Calculated properties

formula & symmetry & case & theory & volume [Å³ per atom] & measured \\
\hline
hexagonal Na3Sb & - & - & r2SCAN & 29.1 & volume 29.48 Å³/atom (diffraction) \\
CuPt-ordered Ga2PAs & R3m & - & LDA & 20.7 & - \\
PbHfO3 & I4/m & - & MACE-MPA-0 (machine-learned potential) & 17.7 & PbHfO3 (Pbam): volume 13.97 Å³/atom (diffraction) \\
Si & - & at 1.5 GPa & r2SCAN+rVV10 & 19.7 & Si (Fd-3m) at ambient pressure: volume 20.02 Å³/atom (300 K, diffraction) \\
monoclinic O11S2V2 & C2/c, monoclinic & - & PBE+U & 13.6 & O11S2V2 (P21/c): volume 13.47 Å³/atom (diffraction) \\
cubic Cl6KRbTi & F-43m, cubic & +1% uniaxial strain along [001] & PET-OMAD-S (machine-learned potential) & 26.4 & - \\
Ga4Sn3Pb & I-42m & at 1 GPa & MACE-MPA-0 (machine-learned potential) & 24.0 & - \\
Ta & Im-3m & - & r2SCAN & 18.2 & volume 18.01 Å³/atom (diffraction) \\